First-principles data

## PbHf3C2Ge2 (Cmm2)
PBE results
energy of formation: 0.2 eV/atom

## Pb2BiTaO6 (P4/mmm)
RPBE results
energy of formation: -1.4 eV/atom

## AuAgCd2 (Fm-3m), on the lattice of AuAgZn2
PBE results
mean distance to the nearest neighbour: 2.755 Å
mean distance from the Cd site to its 8 nearest neighbours: 2.755 Å

## cubic TiPdZn2 (Fm-3m, No. 225)
PBEsol results
lattice constant a: 6.078 Å
density: 8.431 g/cm³
mean distance to the nearest neighbour: 2.632 Å

## orthorhombic rubidium trisulfide (Cmc2_1, No. 36), under biaxial strain of +1% in the (100) plane, other dimensions fixed
LDA results
remark: doubtful: the differences between the cells may be largely numerical noise or rounding
mean electron mass: 0.64 m_e

## orthorhombic MgZnSi4O10 (Amm2, No. 38), with the lattice vectors of MgZnGe4O10
rigid-ion Morse (force field) results
shear modulus (Hill average): 57.86 GPa
Young's modulus (Hill average): 147.3 GPa
Poisson's ratio (Hill average): 0.273
longitudinal speed of sound in a polycrystal: 7.266 km/s
transverse speed of sound in a polycrystal: 4.059 km/s
elastic Debye temperature: 610.5 K

## trigonal CdZnTe2 (P3m1, No. 156)
optB88-vdW results
theoretical smallest direct gap: 0.511 eV

## orthorhombic PbSnSTe (Pmmn, No. 59), uniaxial strain ε = +2.4% along [001]
r2SCAN results
remark: without LO-TO splitting
top optical phonon: 175 cm-1

## WC-type niobium nitride, uniaxial strain ε = +1% along [0001]
LDA results
lattice constant a: 2.914 Å
lattice constant c: 2.868 Å
density: 8.418 g/cm³
mean distance to the nearest neighbour: 2.211 Å
shortest distance from Nb to its first shell of neighbours: 2.211 Å
longest distance from Nb to its first shell of neighbours: 2.211 Å
experimental value: unstrained NbN (WC type, P-6m2): a = 2.95 Å (Nb-rich limit of homogeneity range); unstrained NbN (hexagonal): density = 8.4 g/cm³

## rutile zinc fluoride, uniaxial strain ε = +1.6% along [100]
HSE06@PBE results
theoretical smallest direct gap: 6.105 eV
experimental value: unstrained ZnF2 (P42/mnm): band gap = 7.0 eV

## monoclinic FeCo2Te4 (C2/m, No. 12), at 10 GPa
revPBE results
density of states within about 0.2 eV of the Fermi level: 0.649 states/eV per atom
spin polarisation near the Fermi level: -1.46 %
largest spin moment on one atom: 0.553 μB

## wurtzite indium phosphide (P6_3mc, No. 186)
r2SCANh results
theoretical smallest direct gap: 1.680 eV
experimental value: InP (P63mc): band gap = 1.42 eV (nanostructure, 300 K, photoluminescence)

## hexagonal Cu2VN2Br (P-6m2, No. 187)
PBEsol results
density of states within about 0.2 eV of the Fermi level: 0.713 states/eV per atom
spin polarisation near the Fermi level: -6.33 %
largest spin moment on one atom: 0.435 μB

## YLuO3 (R32)
PBEsol results
theoretical band gap: 4.2 eV

## monoclinic HfZrAs2P2 (Pm, No. 6), uniaxial ε_[100] = +2.4%, ε_⊥ = 0
PBE results
mean distance to the nearest neighbour: 2.666 Å
shortest distance from As to its first shell of neighbours: 2.573 Å
longest distance from As to its first shell of neighbours: 2.993 Å

## GeSnS4, atomically thin sheet, with the lattice vectors of GeSnSe4
PBE+D3(BJ) results
lowest optical phonon at the zone centre (negative if imaginary): 83.61 cm⁻¹

## cubic NaO3Cl
SevenNet-l3i5 (machine-learned potential) results
energy of formation: -0.7 eV/atom
experimental value: formation enthalpy = -365.8 kJ/mol (298 K)

## Sn2Ge2Se3Te (P4/mmm), at 0.5 GPa
MS2 results
theoretical band gap: 0.0 eV

## tetragonal PdHgPb4 (I422, No. 97), uniaxial strain ε = -2% along [001]
r2SCAN results
mean transverse strain: 0.853 %

## orthorhombic NdNi6Ge6 (Cmcm, No. 63)
PBE results
energy of formation: -0.4 eV/atom

## rhombohedral NbAl5 (R-3c, No. 167)
PET-OMat-S (machine-learned potential) results
energy of formation: -0.2 eV/atom

## monoclinic PbCdSn2S4 (C2/m, No. 12), under biaxial strain of -1.5% in the (100) plane
LDA results
energy relative to the unstrained cell: 2.815 meV/atom
mean in-plane stress, positive in tension: -1.335 GPa

## trigonal SnGe3 (P-3m1, No. 164), under biaxial strain of +4.5% in the (0001) plane
r2SCAN results
energy relative to the unstrained cell: 42.85 meV/atom
mean in-plane stress, positive in tension: 5.422 GPa

## trigonal Ge2Sc2Te5 (P-3m1, No. 164)
rVV10 results
volume: 30 Å³/atom

## rhombohedral Zn3InGaO6 (R3m, No. 160)
r2SCAN results
energy of formation: -1.6 eV/atom

## B1 lead selenide
HSE06 results
theoretical smallest direct gap: 0.884 eV
experimental value: smallest direct gap = 0.29 eV (rocksalt, 300 K)

## orthorhombic MgZnO2 (Pmn2_1, No. 31), under biaxial strain of -0.5% in the (001) plane
PBEsol results
lattice constant a: 3.252 Å
lattice constant b: 5.445 Å
lattice constant c: 5.577 Å
density: 4.092 g/cm³
mean distance to the nearest neighbour: 1.945 Å
shortest distance from O to its first shell of neighbours: 1.944 Å

## rhombohedral InGaMgO4 (R3m, No. 160), +3.6% shear, axes [1-100] and [0001]
r2SCAN results
theoretical band gap: 2.9 eV

## rhombohedral InGaNAs (R3m, No. 160)
revPBE results
volume: 20 Å³/atom

## LiCaBi (F-43m)
PBEsol results
bulk modulus: 29 GPa

## monoclinic Sr5Cr5Si6 (Cm, No. 8), with the lattice vectors of Sr5Mo5Si6
PBEsol results
remark: doubtful
mean distance to the nearest neighbour: 2.499 Å
mean distance from the Cr site to its first shell of neighbours: 2.507 Å

## cubic potassium hexachlorostannate, uniaxial strain ε = -1% along [111]
PET-OMat-S (machine-learned potential) results
volume: 30 Å³/atom
experimental value: unstrained K2SnCl6 (Fm-3m): volume = 27.64 Å³/atom (diffraction)